First-principles data

Formula & Space group & Case & Method & Remark & Result & lab value \\
\hline
Cu2WNbTa2 & No. 65 & - & r²SCAN & - & V/N 15.6 Å³/atom & - \\
K$_2$AuI & Fm$\bar{3}$m, No. 225 & - & r²SCAN & - & V/N 35.2 Å³/atom & - \\
Hg$_3$S$_2$Te & Imm2, No. 44 & - & GGA-PBEsol & - & K$_0$ 53 GPa & - \\
Cu$_2$InGaO$_4$ & P2/m, No. 10 & - & GGA-PBEsol & - & formation enthalpy -1.24 eV per atom & - \\
Al5Sb3As2 & Cm & - & GGA-PBEsol & without LO-TO splitting & highest Γ-point phonon frequency 342 cm^-1 & - \\
CuGaSiSe$_4$ & I$\bar{4}$, No. 82 & - & OFR2 & - & calculated minimum direct energy gap 1.635 eV & - \\
thortveitite-type lutetium pyrosilicate & - & at 12 GPa & HSE & - & calculated band gap 6.71 eV & Lu2Si2O7 (C2/m) at ambient pressure: optical gap 7.15 eV (10 K, exciton peak in synchrotron VUV luminescence excitation) \\
Y$_2$RhGe & Amm2, No. 38 & - & HSE & - & K$_0$ 89 GPa & - \\
BaCaMo$_4$O$_8$ & Amm2, No. 38 & - & HSE & - & electronic density of states near the Fermi level (within about 0.4 eV) 0.186 states/eV per atom & - \\
ReCu$_4$In & F$\bar{4}$3m, No. 216 & - & HSE & without LO-TO splitting & highest Γ-point phonon frequency 345 cm^-1 & - \\
IrPt$_2$ & P$\bar{3}$m1, No. 164 & - & PET-OMAD-S (machine-learned potential) & - & formation enthalpy 0.04 eV per atom & - \\
Pb2HfTiO6 & R3 & - & LAK & - & hole conductivity effective mass (directional harmonic mean) 0.632 m_0 & - \\
KTaO3 & Pm-3m & +1.2% uniaxial strain along [001] & r²SCAN & - & ρ 6.948 g/cc; ⟨d$_{NN}$⟩ 2.162 Å; smallest first-neighbour distance of tantalum 1.992 Å; maximum first-shell Ta–neighbour separation r$_{max}$ 2.019 Å; strain averaged over the two transverse directions -0.179 % & unstrained KTaO3 (cubic perovskite, Pm-3m): density 7.012 g/cm³ \\
ordered Ge$_{0.625}$Sn$_{0.375}$ & P$\bar{4}$m2, No. 115 & - & PET-OMat-S (machine-learned potential) & - & V/N 28.5 Å³/atom & - \\
Ga$_7$NP$_6$ & R3m, No. 160 & - & PET-OMat-S (machine-learned potential) & - & G$_{VRH}$ 47.55 GPa; aggregate Young's modulus Y (VRH) 119.0 GPa; second-order elastic constant C$_{11}$ 146.1 GPa; second-order elastic constant C$_{12}$ 51.58 GPa; second-order elastic constant C$_{13}$ 37.60 GPa; second-order elastic constant C$_{33}$ 174.2 GPa & - \\
K$_4$ZnP$_2$ & R$\bar{3}$m, No. 166 & - & DD-RSH-CAM & - & calculated minimum direct energy gap 2.315 eV & - \\